Formula; Space group; Case; Functional; Remark; Result; lab value
zavaritskite (bismuth oxyfluoride); -; -; DFT (PBEsol); without LO-TO splitting; top zone-centre optical mode 464 cm-1; -
IrPd2CoGe8; C2; -; DFT (PBEsol); -; average volume per atom 16 Å³/atom; -
Ni5Pd2Fe2; C2/m; +1.5% biaxial strain in the (010) plane; DFT (PBEsol); -; average volume per atom 12 Å³/atom; -
AgPbTeF; P4/nmm; -; WC; doubtful; reciprocal of the direction-averaged inverse hole effective mass 0.585 m₀; -
Zr3Pb2CaO9; Cmmm; at 4.5 GPa; PET-OMat-S (machine-learned potential); -; average volume per atom 14 Å³/atom; -
MgNaAsO4; I-4; -; SevenNet-0 (machine-learned potential); -; B_0 42 GPa; -
CdS; P3m1; -; HSE06 hybrid DFT; -; "density 4.696 g/cm3; average nearest-neighbour interatomic distance 2.550 Å; unit-cell parameter a 4.165 Å; c-axis length 34.00 Å; average nearest-neighbor distance at the 4-coordinate Cd site 2.551 Å"; CdS (hexagonal, P63mc): density 4.82 g/cm³ (298 K)
CsCl-type nickel(II) oxide; -; -; SCAN+rVV10; not the ground state; average volume per atom 9 Å³/atom; NiO (Fm-3m): volume 9.08 Å³/atom (diffraction)
Ti5Co4Nb; P4/mmm; -; DFT (PBEsol); -; "electronic density of states near the Fermi level (within about 0.2 eV) 1.112 states/eV per atom; spin polarisation near the Fermi level 3.95 %; largest atomic spin magnetic moment 0.325 μB"; -
rock-salt potassium fluoride; -; -; PBE0; -; calculated lowest direct band-gap energy E_dir 9.092 eV; band gap 10.7 eV (rocksalt)
AlFe2Ti; P4/mmm; -0.75% biaxial strain in the (100) plane; PBEsol+DMFT; -; "long-time d-shell moment in the paramagnet (maximum over sites) 0.353 μB; largest instantaneous d-shell magnetic moment 1.686 μB; QP mass enhancement 1.443"; -
CaLa2SiO6; R-3; -; DFT (PBEsol); -; "elastic stiffness constant C13 101.7 GPa; elastic stiffness constant C33 264.5 GPa; elastic stiffness constant C44 49.43 GPa; ν_H 0.338; isotropic aggregate V_P 6.178 km/s; aggregate shear-wave velocity V_S 3.055 km/s"; -
HfCs2O3; P2_1/c; -; r²SCAN+D3(BJ); without LO-TO splitting; top zone-centre optical mode 784 cm-1; -
YFeIn; C2/m; at 2 GPa; r2SCAN meta-GGA; -; "electronic density of states near the Fermi level (within about 0.2 eV) 0.689 states/eV per atom; spin polarisation near the Fermi level -15.50 %; largest atomic spin magnetic moment 1.589 μB"; -
TaZrHfSe6; R3; -; rev-vdW-DF2; -; electronic density of states near the Fermi level (within about 0.2 eV) 0.400 states/eV per atom; -
Al5InN6; P3m1; -1% biaxial strain in the (0001) plane; GLLB-SC; -; conduction-band effective mass 0.47 m₀; -